Computed values

WMoC (space group P3m1), (11-20) surface, 7.6 Å film; WC (remark: doubtful: it includes the strain energy of another functional's geometry); surface energy per unit area 3.6 J m-2
Co3S4 (tricobalt tetrasulfide) (space group I4_1/amd); DFT-PBE; a-axis length 6.569 Å; unit-cell parameter c 9.290 Å
BaH3NSe6Sr (space group P-62c); DFT (r2SCAN) (remark: doubtful: the cell and its end members may not have kept one structure); energy of mixing ΔE_mix (reference states: Ba2H3NSe6 and Sr2H3NSe6, both in space group P-62m) 5.874 meV atom⁻¹
MgO (magnesium oxide), (0 0 1) slab, 8.4 Å thin film; DFT-PBE (remark: doubtful: it includes the strain energy of another functional's geometry); surface energy per unit area 0.8 J m-2; vs measured: surface energy 1.2 J/m² ((001) face, extrapolated to 0 K)
Ru2Al3 (space group I4/mmm), (001) surface, 7.1 Å film; DFT (LDA); theoretical bandgap energy 0.0 eV
wurtzite-derived magnesium germanium nitride, (1 0 0) slab, 5.6 Å thin film; HSE06@PBE; theoretical lowest direct bandgap 2.670 eV; vs measured: MgGeN2 (Pna21): band gap 4.28 eV (film, optical transmittance)
HgS2Zn (space group Cm), Al at the Hg position (site 2 of 2), substitution level 1/9; DFT-PBE; a-axis length 6.975 Å; b-axis length 12.09 Å; unit-cell parameter c 6.618 Å; doped-site bond distance d_avg, averaged over the 4 nearest neighbours 2.340 Å; relative change in volume per atom -0.264 %
AlLu2O9Y3 (space group P31m); DFT-PBE; directionally averaged hole effective mass (harmonic mean) 1.106 m0
AuGe2Ru (space group Pmn2_1); DFT-PBEsol; ΔH_f -0.1 eV per atom
HfPdSi (space group Pnma), Ge at the Si position, substitution level 1/8; DFT-PBEsol; energy of substitution 0.4 eV
BiSbSe2Te (space group R3m); rVV10; lowest optical-branch frequency at the BZ center (negative for an imaginary mode) 45.53 1/cm
AlTa (space group P-6m2), (11-20) slab, 8.8 Å thin film; DFT-PBE; surface energy per unit area 2.1 J m-2
Hf2O13Pb4Sb2 (space group Imm2); SevenNet-l3i5 (machine-learned potential); ΔH_f -2.0 eV per atom
rock-salt lithium chloride, (1 1 0) slab, 14.3 Å thin film; DFT-PBEsol; E_vac − E_VBM 6.7 eV
CsNa2BO3, (100) film, about 9 Å thick; RPBE; electron affinity χ 2.1 eV
Fe2MnNi3 (space group P2/m), (0 0 1) slab, 12.2 Å thin film; PET-OMat-S (machine-learned potential); surface energy per unit area 2.1 J m-2